Calculated properties

DFT-r2SCAN run on hexagonal NbSi2 finished: formation energy = -0.53 eV/atom; vs measured: formation enthalpy -32.1 kcal/mol (298 K)
DFT-PBEsol run on Pt finished: C33 = 356 GPa, C44 = 72.6 GPa, C66 = 72.6 GPa; vs measured: C44 76 GPa (fcc)
DFT-PBEsol run on Ba2 Cl1 Cs1 S4 Sn1 [P21/c, #14] finished: calculated lowest direct bandgap = 2.56 eV
r²SCAN+rVV10 run on L12 NbRh3 finished: orientation-averaged shear modulus G = 164 GPa, Young's modulus (isotropic average) = 413 GPa, effective isotropic Poisson ratio = 0.257, C11 = 445 GPa, C12 = 202 GPa, C13 = 202 GPa
DFT-r2SCAN run on Hf2SnC MAX phase [P63/mmc] finished: orientation-averaged shear modulus G = 95.5 GPa, Young's modulus (isotropic average) = 237 GPa, effective isotropic Poisson ratio = 0.239, C11 = 265 GPa, C12 = 72.9 GPa, C13 = 103 GPa; vs measured: Young's modulus 237 GPa (211 MAX phase)
r²SCAN+D4 run on antifluorite Li2Te [Fm-3m, #225] finished: cell parameter a = 6.487 Å; vs measured: a = 6.504 Å (antifluorite)
revPBE+D3 run on CsCl-type TlI [Pm-3m] (remark: D3 may have made this false) finished: mean atomic volume = 41.0 Å³/atom; vs measured: volume 36.99 Å³/atom (diffraction)
MS2 run on Bi2 Ca1 Mg2 [P-3m1, #164] finished: mean atomic volume = 29.8 Å³/atom; vs measured: volume 29.76 Å³/atom (diffraction)
DFT-PBE run on C16 Zr2Ni [I4/mcm, #140] finished: magnetic moment = 0.00 μB per atom
SCAN run on TlPbI3 [Cmcm] finished: calculated lowest direct bandgap = 2.38 eV; vs measured: band gap 2.23 eV (powder, 295 K, diffuse reflectance)
rVV10 run on pyrite-type MnTe2 finished: magnetic moment = 1.06 μB per atom
SCAN run on gamma-CuBr [F-43m] finished: formation energy = -0.29 eV/atom; vs measured: formation enthalpy -104.6 kJ/mol (298 K)
r²SCAN+D3 run on orthorhombic FeTe2 finished: magnetic moment = 0.00 μB per atom
DFT (LDA) run on tetragonal TlSe finished: calculated electronic band gap = 0.00 eV; vs measured: band gap 0.74 eV (298 K)
B3LYP run on trigonal Se [P3221, #154] (remark: it relaxed far from the starting structure) finished: calculated lowest direct bandgap = 3.12 eV; vs measured: smallest direct gap 1.95 eV (at an unstated temperature)
r²SCAN+D4 run on bcc Fe finished: magnetic moment = 2.65 μB per atom; vs measured: saturation moment per atom 2.2 μB (bcc)
optB86b-vdW run on Cl1 K1 finished: cell parameter a = 6.250 Å; vs measured: a = 6.28 Å (298 K, x-ray diffraction)
PBE0 run on chalcopyrite ZnGeP2 [I-42d, #122] finished: orientation-averaged shear modulus G = 54.3 GPa, Young's modulus (isotropic average) = 134 GPa, effective isotropic Poisson ratio = 0.236, C11 = 135 GPa, C12 = 57.3 GPa, C13 = 60.4 GPa
r²SCAN+D3 run on pyrite-type NiSe2 [Pa-3] finished: longitudinal sound velocity = 4.79 km/s, transverse sound velocity = 2.95 km/s, Θ_D = 371 K; vs measured: Debye temperature 297 K (calorimetric, near 0 K, from T^3 law)
r²SCAN+D3 run on malayaite (CaSnSiO5) finished: optical dielectric constant = 3.21
AM05 run on Ga1 Pd2 [Pnma, #62] finished: mean atomic volume = 14.3 Å³/atom; vs measured: volume 14.54 Å³/atom (diffraction)
r²SCANh run on magnesite (MgCO3) [R-3c] finished: optical dielectric constant = 2.61
revPBE run on zincblende AgI finished: optical dielectric constant = 4.78; vs measured: electronic permittivity 4.72 (zinc blende)
r²SCAN0 run on Ba2CuTeO6 [C2/m] finished: mean atomic volume = 13.9 Å³/atom; vs measured: Ba2CuTeO6 (I4/m): volume 13.50 Å³/atom (diffraction)
BLYP run on Bi4 Pb7 Se13 [C2/m, #12] (remark: it relaxed far from the starting structure) finished: mean atomic volume = 33.6 Å³/atom; vs measured: volume 28.43 Å³/atom (100 K, diffraction)
DFT-r2SCAN run on t-ZrO2, on the r2SCAN+D4 structure (remark: of the electrons alone, at long wavelengths) finished: refractive index n = 2.25, double refraction = 0.128; vs measured: ZrO2 (phase not stated): size of the birefringence 0.07; ZrO2 (tetragonal, P42/nmc): refractive index 2.05 (film, visible region, approximate)
r²SCAN0 run on MnAl2O4 spinel [Fd-3m, #227] finished: spin magnetic moment of Mn = 4.04 Bohr magnetons; vs measured: ordered moment 3.58 μB (spinel, for Mn, 4.2 K, tetrahedral site, inversion 0.042, not corrected for inversion, neutron diffraction)
revPBE run on K2 O5 Si2 [Cc, #9] (remark: it relaxed far from the starting structure) finished: mean atomic volume = 16.8 Å³/atom; vs measured: volume 15.15 Å³/atom (150 K, diffraction)
DFT-HSE06 run on Se1 Zn1 finished: cell parameter a = 5.705 Å; vs measured: a = 5.67 Å (cubic)
revPBE run on cubic perovskite KNiF3 finished: formation energy = -2.10 eV/atom
r²SCAN+D4 run on Ba3 O13 V4 [C2/c, #15] finished: formation energy = -2.99 eV/atom
r²SCAN0 run on B1 KF, on the r2SCAN structure finished: calculated electronic band gap = 9.42 eV; vs measured: band gap 11.0 eV